Calculations on SnPbCd$_2$Br$_4$I$_4$ (space group #2) (+2.25% biaxial strain in the (100) plane, other dimensions held) with r2SCAN+rVV10 yield a mean nearest-neighbor separation of 2.922 Å, a distance from tin to the closest atom in its first coordination shell of 3.008 Å and a d$_{max}$ from Sn to its first coordination shell of 3.203 Å. With MACE-MPA-0 (machine-learned potential), we obtain for SnSe2 (space group Pa-3) (remark: doubtful: it includes the strain energy of another functional's geometry) an energy relative to the P21/c phase of 173.3 meV atom⁻¹. Calculations on SrTiH$_4$ (space group #166) (at 8 GPa) with GGA-PBEsol yield a frequency of the lowest Γ-point optical mode (negative values denote imaginary frequencies) of 128.6 cm^-1. Calculations on Ba$_2$Sr$_2$Se$_3$Te (space group #139) (at 6 GPa) with GGA-PBEsol yield a conduction-band effective mass of 0.31 m0. Calculations on Be$_2$Zn$_3$S$_4$Te (space group #160) with PET-OMAD-S (machine-learned potential) yield a formation energy of -0.7 eV/atom. Calculations on Fe$_8$Co$_3$Pt$_2$Ni$_3$ (space group #38) (+1.6% biaxial strain in the (100) plane) with PET-OMat-S (machine-learned potential) yield an energy relative to the unstrained structure of 5.646 meV atom⁻¹ and a mean in-plane normal stress in the tension-positive convention of 4.628 GPa. Calculations on C$_2$H$_6$N$_4$O$_2$ (space group #14) with HSE06+D3 yield a calculated bandgap energy of 4.2 eV. Calculations on SiSn (space group #186) with GGA-PBEsol yield a formation energy of 0.2 eV/atom. With PET-OMAD-S (machine-learned potential), we obtain for SrAuAs (space group P-6m2) (+2.4% biaxial strain in the (0001) plane) an energy relative to the unstrained structure of 15.17 meV atom⁻¹ and a mean in-plane normal stress in the tension-positive convention of 3.979 GPa. Calculations on Ga$_2$TeSe (space group #164) with r2SCAN+D3(BJ) yield a formation energy of -0.5 eV/atom. With GGA-PBEsol, we obtain for Mn$_3$AlB$_4$ (space group #47) (+2% biaxial strain in the (001) plane) a net magnetic moment μ of 0.3 μ_B/atom. Calculations on Sc$_2$O$_2$Se (space group #164) with SevenNet-l3i5 (machine-learned potential) yield a bulk modulus B$_0$ of 106 GPa. In experiments on ZnS (P63mc), the volume is 19.81 Å³/atom (4-layer polytype, diffraction). With HSE06 hybrid DFT, we obtain for 4H-ZnS (space group #186) (remark: doubtful: the cell may not be fully relaxed) a mean atomic volume of 20 Å^3/atom. Calculations on PtNb$_2$S$_6$ (space group #2) (P-1 order) with optB88-vdW yield a N(E) within ~0.4 eV of E$_F$ of 0.400 states/eV per atom. Calculations on CoPt$_2$Ni$_9$ (space group #164) with PET-OMat-S (machine-learned potential) yield a mean atomic volume of 12 Å^3/atom. With GGA-PBEsol, we obtain for Ag2Cu2CrTe4 (space group C2/m) a formation energy of 0.0 eV/atom.